DFT results

aluminium arsenide (AlAs), -4.5% biaxial strain in the (110) plane | PBEsol | density 3.912 g/cm³ | mean distance to the nearest neighbour 2.397 Å | shortest distance from Al to its first shell of neighbours 2.397 Å | longest distance from Al to its first shell of neighbours 2.438 Å | strain normal to the (110) plane 3.464 %; vs measured: unstrained AlAs (zincblende, F-43m): density = 3.76 g/cm³
PbZn5SeTe5 (P3m1) | PBE | density 5.597 g/cm³ | mean distance to the nearest neighbour 2.671 Å | lattice constant a 4.338 Å | lattice constant c 22.77 Å | mean distance from the Zn site to its 4 nearest neighbours 2.654 Å
Hg2MgSe2Te (Immm) | PBEsol | density 8.282 g/cm³ | mean distance to the nearest neighbour 2.821 Å | lattice constant a 4.007 Å | lattice constant b 5.836 Å | lattice constant c 12.19 Å | mean distance from the Mg site to its 6 nearest neighbours 2.826 Å
KEuAg2As2 (P-3m1) | PBEsol | density 6.304 g/cm³ | mean distance to the nearest neighbour 2.810 Å | lattice constant a 4.438 Å | lattice constant c 8.596 Å | mean distance from the Ag site to its 3 nearest neighbours 2.571 Å
L21 MnNi2Ge | PBEsol | density 8.711 g/cm³ | mean distance to the nearest neighbour 2.475 Å | lattice constant a 5.716 Å | mean distance from the Ge site to its 8 nearest neighbours 2.475 Å; vs measured: a = 5.822 Å (L2_1 Heusler, cubic, 300 K, x-ray diffraction)
MgCdTe2 (P3m1) | PBEsol | density 4.810 g/cm³ | mean distance to the nearest neighbour 2.796 Å | lattice constant a 4.576 Å | lattice constant c 7.463 Å | mean distance from the Te site to its 4 nearest neighbours 2.801 Å
elemental iron (Fe) (Fm-3m), +4.5% biaxial strain in the (110) plane | PBEsol | density 8.699 g/cm³ | mean distance to the nearest neighbour 2.382 Å | shortest distance from Fe to its first shell of neighbours 2.382 Å | longest distance from Fe to its first shell of neighbours 2.516 Å; vs measured: unstrained Fe (bcc, Im-3m): density = 7.9 g/cm³ (298 K)
CaNb2Se6 (P42/mnm) | PBE | density 4.744 g/cm³ | mean distance to the nearest neighbour 2.550 Å | lattice constant a 6.505 Å | lattice constant c 11.58 Å | mean distance from the Ca site to its 6 nearest neighbours 2.935 Å